First-principles data

compound	space group	case	method	cell volume per atom [Å3/atom]	experiment
CaCdZn10	#191	-	MACE-MPA-0 (machine-learned potential)	17.4	-
HfWCN	#160	at 5 GPa	MACE-MPA-0 (machine-learned potential)	10.9	-
ordered PbS0.5Se0.5	#12	ε_biax = +3% in the (001) plane	DFT (PBEsol)	28.0	-
SrTaNb2O6	#38	ε_biax = -3% in the (100) plane	r2SCAN meta-GGA	12.3	-
AlB3N4	Pmm2	-	CHGNet 0.3.0+D3(BJ) (machine-learned potential)	9.9	-
YNbCoAu	#38	under uniaxial strain of -0.75% in the [001] direction	r2SCAN meta-GGA	18.7	-
ordered GeS0.25Se0.75	#123	-	r2SCAN meta-GGA	21.5	-
Li2CdSnPb2	#160	-	MACE-MPA-0 (machine-learned potential)	25.1	-
ordered Hf0.25Zr0.75Se2	#1	-	DFT (PBEsol)	22.6	-
TiGeS3Se	#156	-	PBE+D3(BJ)	19.6	-
ordered Ge0.5Si0.5O2	#9	ε_biax = +0.8% in the (001) plane	revPBE	15.9	-
ordered Hf0.5Ti0.5CuGe	#65	-	DFT (PBE)	15.7	-
V3Co2NiSi3	#156	-	DFT (PBE)	13.6	-
ordered GaSb0.75As0.25	#8	ε_biax = -1% in the (001) plane	BLYP+D3	28.8	-
CoPdSi2	#4	ε_biax = +0.5% in the (001) plane	MACE-MPA-0 (machine-learned potential)	12.4	-
A15 V3Si	Pm-3n	at 12 GPa	LAK	12.6	V3Si (Pm-3n) at ambient pressure: volume 13.30 Å³/atom (diffraction)